{"formula": "AlPt2Y", "sg": "P6_3/mmc, no. 194", "case": "neutral point defect V_{Y}", "xc": "DFT (r2SCAN)", "vacancy-induced change in total magnetic moment [Bohr magnetons]": 0.00}
{"formula": "Hf6FeGa2", "sg": "P-62m", "case": "(10-10) surface", "xc": "DFT (r2SCAN)", "surface energy per unit area [J m-2]": 1.86}
{"formula": "Bi4Au2Rb", "sg": "P4_2/mnm, no. 136", "case": "(110) face", "xc": "r2SCAN+rVV10", "surface energy per unit area [J m-2]": 0.46}
{"formula": "AlBO3", "sg": "Cc, no. 9", "xc": "hybrid DFT (HSE06)", "computed minimum direct band gap [eV]": 6.85}
{"formula": "Pd15Mn5B", "sg": "P4/mmm, no. 123", "xc": "DFT (r2SCAN)", "formation energy per atom [eV per atom]": -0.36}
{"formula": "SrHfN2", "sg": "P4/nmm", "xc": "DFT (r2SCAN)", "mass density [g cm⁻³]": 7.33, "energy relative to competing phases [meV per atom]": -93, "crystal binding energy relative to isolated atoms [eV per atom]": 6.05}
{"formula": "Ag2GeSeS2", "sg": "Cmc21", "xc": "TASK", "computed difference between the minimum direct gap and the fundamental gap with the TASK functional [eV]": 0.05}
{"formula": "GaCd2CuTe4", "sg": "I-42m, no. 121", "xc": "HSE06 with spin-orbit coupling where it matters, at 300 K", "HSE06 density-of-states hole mass m_dh [m_0]": 0.41}
{"formula": "PbPd5P", "sg": "P4/mmm, no. 123", "case": "(001) face", "xc": "DFT (r2SCAN)", "surface energy per unit area [J m-2]": 1.05}
{"formula": "Cd16Mg8TeSe16S7", "sg": "Pm, no. 6", "xc": "HSEsol", "magnetic moment per atom [μB/atom]": 0.00}
{"formula": "Aurivillius-phase Nb2Bi2PbO9", "sg": "Cmc2_1, no. 36", "xc": "DFT (r2SCAN)", "G-modulus [GPa]": 42, "Young's modulus (Y) [GPa]": 104}
{"formula": "LiNbO3-type TiMgO3", "xc": "r2SCAN+rVV10", "mass density [g cm⁻³]": 3.94, "energy relative to competing phases [meV per atom]": 21, "crystal binding energy relative to isolated atoms [eV per atom]": 6.33, "experimental value": "TiMgO3 (hexagonal, R-3): density = 3.85 g/cm³ (298 K)"}
{"formula": "SmAsO4", "sg": "I4_1/a, no. 88", "xc": "DFT (r2SCAN)", "remark": "4f moments left out", "magnetic moment per atom [μB/atom]": 0.00}
{"formula": "Ni5B2", "sg": "C2/c, no. 15", "case": "point defect N_{i}", "xc": "DFT (PBEsol)", "E_b of one added N atom [eV]": -1.09, "lattice volume expansion due to a single nitrogen interstitial [Å³]": 6.3, "change in total magnetic moment of the cell on adding one N atom [Bohr magnetons]": 0.00}
{"formula": "MoSn2O6", "sg": "P4_2/mnm, no. 136", "xc": "hybrid DFT (HSE06)", "V/N [Å^3/atom]": 11.8}
{"formula": "RhTi5Sb2", "sg": "I4/mcm, no. 140", "xc": "r2SCAN+rVV10", "mass density [g cm⁻³]": 6.87, "energy relative to competing phases [meV per atom]": 47, "crystal binding energy relative to isolated atoms [eV per atom]": 5.09, "DOS at E_F [per eV per atom]": 1.03}
{"formula": "Ni5GeSe2", "sg": "I4/mmm, no. 139", "xc": "DFT (r2SCAN)", "V/N [Å^3/atom]": 14.8}
{"formula": "Ca3TlN", "sg": "Pm-3m", "case": "(111) surface", "xc": "DFT (PBEsol)", "remark": "perhaps lowered by a distortion", "surface energy per unit area [J m-2]": 0.85}
{"formula": "ZrZnCl6", "sg": "P-31c, no. 163", "case": "(0001) face", "xc": "the study of adsorption in HSE06+D4 (starting from r2SCAN+rVV10's structures)", "ΔE_ads(CO) at the HSE06-D4 level [eV]": -0.08}
{"formula": "Ga2Sc4O9", "sg": "P2_1/c, no. 14", "xc": "DFT (r2SCAN)", "computed bandgap [eV]": 4.43}
{"formula": "Zn4B6O12Se", "sg": "I-43m", "xc": "G0W0 from r2SCAN", "computed electronic energy gap E_g in the G0W0 approximation [eV]": 7.27, "experimental value": "band gap = 4.42 eV (optical)"}
{"formula": "LiCo5Al6", "sg": "P-3m1", "xc": "DFT (r2SCAN)", "computed bandgap [eV]": 0.00}
{"formula": "MoTa4Sb4", "sg": "I4/m, no. 87", "xc": "DFT (r2SCAN)", "K_0 [GPa]": 94}
{"formula": "AlMg11Ba", "sg": "C2/m, no. 12", "xc": "DFT (r2SCAN)", "mass density [g cm⁻³]": 2.24, "energy relative to competing phases [meV per atom]": 11, "crystal binding energy relative to isolated atoms [eV per atom]": 1.94, "DOS at E_F [per eV per atom]": 0.40}
{"formula": "PbBi4Si5O18", "sg": "Pm", "xc": "r2SCANh", "V/N [Å^3/atom]": 14.4}
{"formula": "hexagonal GaS", "xc": "G0W0 from r2SCAN", "computed electronic energy gap E_g in the G0W0 approximation [eV]": 2.76, "experimental value": "band gap = 2.5 eV"}
{"formula": "ZnBaSiO4", "sg": "P6_3, no. 173", "xc": "hybrid DFT (HSE06)", "computed minimum direct band gap [eV]": 5.49, "computed SOC-corrected band gap [eV]": 5.44, "mass density [g cm⁻³]": 4.66, "energy relative to competing phases [meV per atom]": 8}
{"formula": "gamma-Ca2SiO4", "sg": "Pnma, no. 62", "xc": "a search for surface states (r2SCAN)", "computed energy depth to which empty surface states extend into the bandgap [eV]": 0.90, "computed energy by which filled surface states extend into the bandgap [eV]": 0.26, "computed combined extension of occupied and unoccupied surface states into the gap [eV]": 1.15}
{"formula": "OsRe2Ti3Si3", "sg": "Amm2, no. 38", "xc": "DFT (r2SCAN)", "K_0 [GPa]": 237}
{"formula": "Ti2ZrPb3O9", "sg": "Pmm2, no. 25", "xc": "G0W0 from r2SCAN (with r2SCAN's spin-orbit coupling added)", "computed minimum direct band gap (G0W0+SOC) [eV]": 4.00, "computed minimum direct gap minus fundamental gap from G0W0 with spin-orbit coupling [eV]": 0.27}
{"formula": "AlNb3C", "sg": "Cmcm, no. 63", "xc": "DFT (r2SCAN)", "magnetic moment per atom [μB/atom]": 0.00}
{"formula": "Fe65Si63", "sg": "Pm-3m", "case": "no spin", "xc": "DFT (r2SCAN)", "mass density [g cm⁻³]": 6.91, "crystal binding energy relative to isolated atoms [eV per atom]": 4.92, "DOS at E_F [per eV per atom]": 0.103}